When ZnBa$_{2}$N$_{2}$ in I4/mmm (temperature: 300) is calculated with Boltzmann equation in r2SCAN, the orientation-averaged phonon thermal conductivity at 300 K from r²SCAN Boltzmann transport calculations is 2.78 W/(m K), the lattice thermal conductivity along the least conductive direction at 300 K (BTE, r2SCAN) is 2.56 W/(m K), the highest-to-lowest directional ratio of lattice thermal conductivity κ$_{l}$ at 300 K obtained by solving the BTE with r2SCAN force constants is 1.26, the mean ratio of phonon line width to phonon frequency at 300 K (DFT-BTE, r2SCAN) is 4.39 % and the relative coherence contribution to the lattice thermal conductivity at 300 K (BTE, r2SCAN) is 6.70 %.
When InAuGeTe$_{4}$ in I$\bar{4}$ (temperature: 300) is calculated with Boltzmann equation in r2SCAN, the orientation-averaged phonon thermal conductivity at 300 K from r²SCAN Boltzmann transport calculations is 0.96 W/(m K), the lattice thermal conductivity along the least conductive direction at 300 K (BTE, r2SCAN) is 0.78 W/(m K), the highest-to-lowest directional ratio of lattice thermal conductivity κ$_{l}$ at 300 K obtained by solving the BTE with r2SCAN force constants is 1.36, the mean ratio of phonon line width to phonon frequency at 300 K (DFT-BTE, r2SCAN) is 3.60 % and the relative coherence contribution to the lattice thermal conductivity at 300 K (BTE, r2SCAN) is 6.25 %.
When BiZnSb in P4$_{1}$2$_{1}$2 (temperature: 300) is calculated with Boltzmann equation in r2SCAN, the orientation-averaged phonon thermal conductivity at 300 K from r²SCAN Boltzmann transport calculations is 3.73 W/(m K), the lattice thermal conductivity along the least conductive direction at 300 K (BTE, r2SCAN) is 3.11 W/(m K), the highest-to-lowest directional ratio of lattice thermal conductivity κ$_{l}$ at 300 K obtained by solving the BTE with r2SCAN force constants is 1.30, the mean ratio of phonon line width to phonon frequency at 300 K (DFT-BTE, r2SCAN) is 1.22 % and the relative coherence contribution to the lattice thermal conductivity at 300 K (BTE, r2SCAN) is 2.22 %.
When Nb$_{3}$NiBiPb$_{3}$O$_{13}$ in P1 (temperature: 300) is calculated with Boltzmann equation in r2SCAN (remark: without scattering by spins), the orientation-averaged phonon thermal conductivity at 300 K from r²SCAN Boltzmann transport calculations is 1.05 W/(m K), the lattice thermal conductivity along the least conductive direction at 300 K (BTE, r2SCAN) is 1.01 W/(m K) and the highest-to-lowest directional ratio of lattice thermal conductivity κ$_{l}$ at 300 K obtained by solving the BTE with r2SCAN force constants is 1.08.
We ran Boltzmann equation in r2SCAN on IrCoTi$_{2}$Li$_{2}$Si$_{2}$ in I$\bar{4}$2d (temperature: 300) and found that its orientation-averaged phonon thermal conductivity at 300 K from r²SCAN Boltzmann transport calculations is 11.69 W/(m K), its lattice thermal conductivity along the least conductive direction at 300 K (BTE, r2SCAN) is 11.59 W/(m K), its highest-to-lowest directional ratio of lattice thermal conductivity κ$_{l}$ at 300 K obtained by solving the BTE with r2SCAN force constants is 1.01 and its mean ratio of phonon line width to phonon frequency at 300 K (DFT-BTE, r2SCAN) is 0.50 %.
We ran Boltzmann equation in r2SCAN on Zn$_{2}$BaAs$_{2}$ in P$\bar{3}$m1 (temperature: 300) and found that its orientation-averaged phonon thermal conductivity at 300 K from r²SCAN Boltzmann transport calculations is 3.99 W/(m K), its lattice thermal conductivity along the least conductive direction at 300 K (BTE, r2SCAN) is 2.95 W/(m K), its highest-to-lowest directional ratio of lattice thermal conductivity κ$_{l}$ at 300 K obtained by solving the BTE with r2SCAN force constants is 1.53, its mean ratio of phonon line width to phonon frequency at 300 K (DFT-BTE, r2SCAN) is 2.31 % and its relative coherence contribution to the lattice thermal conductivity at 300 K (BTE, r2SCAN) is 2.98 %.
When In$_{2}$TlKSe$_{4}$ in I422 (temperature: 300) is calculated with Boltzmann equation in r2SCAN+rVV10, the orientation-averaged phonon thermal conductivity at 300 K from r²SCAN Boltzmann transport calculations is 1.00 W/(m K), the lattice thermal conductivity along the least conductive direction at 300 K (BTE, r2SCAN) is 0.54 W/(m K), the highest-to-lowest directional ratio of lattice thermal conductivity κ$_{l}$ at 300 K obtained by solving the BTE with r2SCAN force constants is 3.54, the mean ratio of phonon line width to phonon frequency at 300 K (DFT-BTE, r2SCAN) is 3.80 % and the relative coherence contribution to the lattice thermal conductivity at 300 K (BTE, r2SCAN) is 8.00 %.
Measurements on MgAgSb (I-4c2) find a thermal conductivity of 0.85 W/(m K) (300 K, less the electrons' part, fit to measured lattice thermal conductivity). When magnesium silver antimonide in I$\bar{4}$c2 (temperature: 300) is calculated with Boltzmann equation in r2SCAN+rVV10, the orientation-averaged phonon thermal conductivity at 300 K from r²SCAN Boltzmann transport calculations is 0.52 W/(m K), the lattice thermal conductivity along the least conductive direction at 300 K (BTE, r2SCAN) is 0.52 W/(m K), the highest-to-lowest directional ratio of lattice thermal conductivity κ$_{l}$ at 300 K obtained by solving the BTE with r2SCAN force constants is 1.05, the mode-averaged phonon linewidth normalized by frequency at 300 K in r2SCAN with van der Waals corrections is 6.7 % and the proportion of κ$_{lat}$ due to interband phonon tunnelling at 300 K (r2SCAN with vdW interactions) is 42 %.
We ran Boltzmann equation in r2SCAN on Zn$_{2}$MgP$_{2}$ in P$\bar{3}$m1 (temperature: 300) and found that its orientation-averaged phonon thermal conductivity at 300 K from r²SCAN Boltzmann transport calculations is 3.41 W/(m K), its lattice thermal conductivity along the least conductive direction at 300 K (BTE, r2SCAN) is 2.61 W/(m K), its highest-to-lowest directional ratio of lattice thermal conductivity κ$_{l}$ at 300 K obtained by solving the BTE with r2SCAN force constants is 1.46, its mean ratio of phonon line width to phonon frequency at 300 K (DFT-BTE, r2SCAN) is 4.59 % and its relative coherence contribution to the lattice thermal conductivity at 300 K (BTE, r2SCAN) is 6.63 %.
In experiments on BiSbTe3 (R-3m), the thermal conductivity is 1 W/(m K) (lattice part, p-type). When BiSbTe$_{3}$ in R3m (temperature: 300) is calculated with Boltzmann equation in r2SCAN+rVV10, the orientation-averaged phonon thermal conductivity at 300 K from r²SCAN Boltzmann transport calculations is 1.43 W/(m K), the lattice thermal conductivity along the least conductive direction at 300 K (BTE, r2SCAN) is 0.66 W/(m K), the highest-to-lowest directional ratio of lattice thermal conductivity κ$_{l}$ at 300 K obtained by solving the BTE with r2SCAN force constants is 2.75, the mean ratio of phonon line width to phonon frequency at 300 K (DFT-BTE, r2SCAN) is 2.80 % and the relative coherence contribution to the lattice thermal conductivity at 300 K (BTE, r2SCAN) is 8.00 %.
We ran Boltzmann equation in r2SCAN+rVV10 on Si$_{4}$BC$_{4}$P in R3m (temperature: 300, grain: 20) and found that its orientation-averaged phonon thermal conductivity at 300 K from r²SCAN Boltzmann transport calculations is 369.51 W/(m K), its lattice thermal conductivity along the least conductive direction at 300 K (BTE, r2SCAN) is 309.83 W/(m K), its highest-to-lowest directional ratio of lattice thermal conductivity κ$_{l}$ at 300 K obtained by solving the BTE with r2SCAN force constants is 1.29, its mean ratio of phonon line width to phonon frequency at 300 K (DFT-BTE, r2SCAN) is 0.14 %, its relative coherence contribution to the lattice thermal conductivity at 300 K (BTE, r2SCAN) is 0.18 % and its average lattice thermal conductivity at 300 K for a grain size of 20 nm (r2SCAN+rVV10) is 30.87 W/(m K).
When ScSbO$_{4}$ in P2$_{1}$/c (temperature: 300) is calculated with Boltzmann equation in r2SCAN, the orientation-averaged phonon thermal conductivity at 300 K from r²SCAN Boltzmann transport calculations is 21.80 W/(m K), the lattice thermal conductivity along the least conductive direction at 300 K (BTE, r2SCAN) is 20.43 W/(m K), the highest-to-lowest directional ratio of lattice thermal conductivity κ$_{l}$ at 300 K obtained by solving the BTE with r2SCAN force constants is 1.20, the mean ratio of phonon line width to phonon frequency at 300 K (DFT-BTE, r2SCAN) is 1.06 % and the relative coherence contribution to the lattice thermal conductivity at 300 K (BTE, r2SCAN) is 1.51 %.
When Pb$_{4}$CaSe$_{5}$ in I4/m (temperature: 300) is calculated with Boltzmann equation in r2SCAN+rVV10, the orientation-averaged phonon thermal conductivity at 300 K from r²SCAN Boltzmann transport calculations is 1.49 W/(m K), the lattice thermal conductivity along the least conductive direction at 300 K (BTE, r2SCAN) is 1.44 W/(m K), the highest-to-lowest directional ratio of lattice thermal conductivity κ$_{l}$ at 300 K obtained by solving the BTE with r2SCAN force constants is 1.11, the mean ratio of phonon line width to phonon frequency at 300 K (DFT-BTE, r2SCAN) is 6.02 % and the relative coherence contribution to the lattice thermal conductivity at 300 K (BTE, r2SCAN) is 16.58 %.
We ran Boltzmann equation in r2SCAN on Zn4SeS3 in I-42m (temperature: 300) and found that its orientation-averaged phonon thermal conductivity at 300 K from r²SCAN Boltzmann transport calculations is 22.68 W/(m K), its r2SCAN phonon thermal conductivity κ$_{ph}$ in the direction of poorest heat conduction at 300 K is 22.2 W/(m K), its highest-to-lowest directional ratio of lattice thermal conductivity κ$_{l}$ at 300 K obtained by solving the BTE with r2SCAN force constants is 1.07, its mean ratio of phonon line width to phonon frequency at 300 K (DFT-BTE, r2SCAN) is 1.50 % and its relative coherence contribution to the lattice thermal conductivity at 300 K (BTE, r2SCAN) is 1.00 %.
We ran Boltzmann equation in r2SCAN+D4 on zirconium diiodide in P6$_{3}$/mmc (temperature: 300) and found that its orientation-averaged phonon thermal conductivity at 300 K from r²SCAN Boltzmann transport calculations is 9.59 W/(m K), its lattice thermal conductivity along the least conductive direction at 300 K (BTE, r2SCAN) is 0.93 W/(m K), its highest-to-lowest directional ratio of lattice thermal conductivity κ$_{l}$ at 300 K obtained by solving the BTE with r2SCAN force constants is 15.00, its mean ratio of phonon line width to phonon frequency at 300 K (DFT-BTE, r2SCAN) is 0.69 % and its relative coherence contribution to the lattice thermal conductivity at 300 K (BTE, r2SCAN) is 0.23 %.
We ran Boltzmann equation in r2SCAN on GaZn$_{2}$HgCu$_{3}$SiTe$_{8}$ in P222 and found that its orientation-averaged phonon thermal conductivity at 300 K from r²SCAN Boltzmann transport calculations is 2.93 W/(m K), its lattice thermal conductivity along the least conductive direction at 300 K (BTE, r2SCAN) is 2.66 W/(m K), its highest-to-lowest directional ratio of lattice thermal conductivity κ$_{l}$ at 300 K obtained by solving the BTE with r2SCAN force constants is 1.15, its mean ratio of phonon line width to phonon frequency at 300 K (DFT-BTE, r2SCAN) is 1.61 % and its relative coherence contribution to the lattice thermal conductivity at 300 K (BTE, r2SCAN) is 4.02 %.
When Th$_{3}$CrLu$_{2}$O$_{12}$ in Cmme (temperature: 300) is calculated with Boltzmann equation in r2SCAN, the orientation-averaged phonon thermal conductivity at 300 K from r²SCAN Boltzmann transport calculations is 5.46 W/(m K), the r2SCAN phonon thermal conductivity κ$_{ph}$ in the direction of poorest heat conduction at 300 K is 2.41 W/(m K), the maximum-to-minimum directional phonon thermal conductivity ratio at 300 K from the r²SCAN functional is 3, the mean relative phonon linewidth at 300 K (r2SCAN) is 2.8 % and the relative coherence contribution to the lattice thermal conductivity at 300 K (BTE, r2SCAN) is 12.89 %.
When AlAuO$_{2}$ in R$\bar{3}$m (temperature: 300) is calculated with Boltzmann equation in r2SCAN, the orientation-averaged phonon thermal conductivity at 300 K from r²SCAN Boltzmann transport calculations is 38.17 W/(m K), the lattice thermal conductivity along the least conductive direction at 300 K (BTE, r2SCAN) is 34.48 W/(m K), the highest-to-lowest directional ratio of lattice thermal conductivity κ$_{l}$ at 300 K obtained by solving the BTE with r2SCAN force constants is 1.16, the mean ratio of phonon line width to phonon frequency at 300 K (DFT-BTE, r2SCAN) is 0.79 % and the relative coherence contribution to the lattice thermal conductivity at 300 K (BTE, r2SCAN) is 0.40 %.
We ran Boltzmann equation in r2SCAN on AuCa$_{2}$P in P2$_{1}$/m (temperature: 300) and found that its orientation-averaged phonon thermal conductivity at 300 K from r²SCAN Boltzmann transport calculations is 2.45 W/(m K), its lattice thermal conductivity along the least conductive direction at 300 K (BTE, r2SCAN) is 2.30 W/(m K), its highest-to-lowest directional ratio of lattice thermal conductivity κ$_{l}$ at 300 K obtained by solving the BTE with r2SCAN force constants is 1.14, its mean ratio of phonon line width to phonon frequency at 300 K (DFT-BTE, r2SCAN) is 2.10 % and its relative coherence contribution to the lattice thermal conductivity at 300 K (BTE, r2SCAN) is 7.00 %.
We ran Boltzmann equation in r2SCAN+rVV10 on Be$_{4}$GeTe$_{5}$ in P3m1 (temperature: 300) and found that its orientation-averaged phonon thermal conductivity at 300 K from r²SCAN Boltzmann transport calculations is 11.20 W/(m K), its vdW-corrected r2SCAN phonon thermal conductivity κ$_{ph}$ in the direction of poorest heat conduction at 300 K is 2.35 W/(m K), its maximum-to-minimum directional phonon thermal conductivity ratio at 300 K from vdW-corrected r²SCAN is 6.7, its mode-averaged phonon linewidth normalized by frequency at 300 K in r2SCAN with van der Waals corrections is 0.5 % and its relative coherence contribution to the lattice thermal conductivity at 300 K (BTE, r2SCAN) is 0.93 %.
When scandium(III) sulfide in C2/m (temperature: 300) is calculated with Boltzmann equation in r2SCAN, the orientation-averaged phonon thermal conductivity at 300 K from r²SCAN Boltzmann transport calculations is 5.11 W/(m K), the r2SCAN phonon thermal conductivity κ$_{ph}$ in the direction of poorest heat conduction at 300 K is 2.33 W/(m K), the maximum-to-minimum directional phonon thermal conductivity ratio at 300 K from the r²SCAN functional is 3.5, the mean relative phonon linewidth at 300 K (r2SCAN) is 1.3 % and the relative coherence contribution to the lattice thermal conductivity at 300 K (BTE, r2SCAN) is 6.01 %.
When ZnMg$_{2}$N$_{2}$ in R$\bar{3}$m (temperature: 300, grain: 20) is calculated with Boltzmann equation in r2SCAN, the orientation-averaged phonon thermal conductivity at 300 K from r²SCAN Boltzmann transport calculations is 38.48 W/(m K), the lattice thermal conductivity along the least conductive direction at 300 K (BTE, r2SCAN) is 34.99 W/(m K), the highest-to-lowest directional ratio of lattice thermal conductivity κ$_{l}$ at 300 K obtained by solving the BTE with r2SCAN force constants is 1.30, the mean ratio of phonon line width to phonon frequency at 300 K (DFT-BTE, r2SCAN) is 0.64 %, the relative coherence contribution to the lattice thermal conductivity at 300 K (BTE, r2SCAN) is 0.34 % and the average lattice thermal conductivity at 300 K for a grain size of 20 nm (r2SCAN) is 8.9 W/(m K).
As measured, Cu2S (phase not stated) has a thermal conductivity of 0.00418 W/(cm K) (293.2 K). We ran Boltzmann equation in r2SCAN on tetragonal copper(I) sulfide (temperature: 300) and found that its orientation-averaged phonon thermal conductivity at 300 K from r²SCAN Boltzmann transport calculations is 1.11 W/(m K), its lattice thermal conductivity along the least conductive direction at 300 K (BTE, r2SCAN) is 0.91 W/(m K), its highest-to-lowest directional ratio of lattice thermal conductivity κ$_{l}$ at 300 K obtained by solving the BTE with r2SCAN force constants is 1.33, its mean ratio of phonon line width to phonon frequency at 300 K (DFT-BTE, r2SCAN) is 6.20 % and its relative coherence contribution to the lattice thermal conductivity at 300 K (BTE, r2SCAN) is 20.16 %.
When CaPtO3 in Cmcm (temperature: 300) is calculated with Boltzmann equation in r2SCAN, the orientation-averaged phonon thermal conductivity at 300 K from r²SCAN Boltzmann transport calculations is 26.49 W/(m K), the lattice thermal conductivity along the least conductive direction at 300 K (BTE, r2SCAN) is 12.13 W/(m K), the highest-to-lowest directional ratio of lattice thermal conductivity κ$_{l}$ at 300 K obtained by solving the BTE with r2SCAN force constants is 3.78, the mean ratio of phonon line width to phonon frequency at 300 K (DFT-BTE, r2SCAN) is 0.72 % and the relative coherence contribution to the lattice thermal conductivity at 300 K (BTE, r2SCAN) is 0.74 %.